Calculated properties

crystal; space group; case; method; remark; result; expt.
ZrWMo; Imma; -0.5% biaxial strain in the (001) plane; PBEsol; -; volume 18 Å3/atom; -
W3MoS6Te2; Pm; -; GLLB-SC; -; calculated minimum direct band gap 1.673 eV; -
SnSi2C3; Cmc21; -; PBEsol; -; "unit-cell parameter a 9.692 angstrom; length of lattice vector b 5.587 angstrom; unit-cell parameter c 5.281 angstrom; crystallographic density D_x 4.898 g/cm³; mean nearest-neighbour distance 1.933 angstrom"; -
Li2NbPO6; R3; -; PBEsol; -; lowest optical phonon frequency at Γ (imaginary shown as negative) 192.8 cm-1; -
SnCuO2; P4mm; -; rVV10; -; "unit-cell parameter a 3.866 angstrom; unit-cell parameter c 4.321 angstrom; crystallographic density D_x 5.510 g/cm³; mean nearest-neighbour distance 2.046 angstrom"; -
ordered W0.25Mo0.75S2; P-6m2; +1% biaxial strain in the (0001) plane; PBE+D3(BJ); without LO-TO splitting; highest Γ-point phonon frequency 464 cm-1; -
ordered Zr0.25Ti0.75Co; P4/mmm; -; PBE; -; "unit-cell parameter a 4.265 angstrom; unit-cell parameter c 6.163 angstrom"; -
SbVSe2Te2; P2/m; -; PBEsol; -; E_form -0.3 eV per atom; -
Ga2BAs3; Imm2; -; PBE; -; "crystallographic density D_x 5.168 g/cm³; mean nearest-neighbour distance 2.233 angstrom; unit-cell parameter a 3.813 angstrom; length of lattice vector b 11.49 angstrom; unit-cell parameter c 5.499 angstrom; B-site bond length averaged over the 4 nearest neighbours 2.161 angstrom"; -
L10 FeNi; P4/mmm; +1% biaxial strain in the (001) plane; PET-OMat-S (machine-learned potential); -; volume 11 Å3/atom; unstrained FeNi (P4/mmm): volume = 11.49 Å³/atom (diffraction)
ordered Sc0.8In0.2N; C2/m; -; PET-OMAD-S (machine-learned potential); -; E_form -1.6 eV per atom; -
InAl5N6; Cm; +1.2% biaxial strain in the (100) plane; PBEsol; -; "strain energy 3.320 meV atom⁻¹; average in-plane stress (tensile positive) 4.023 GPa"; -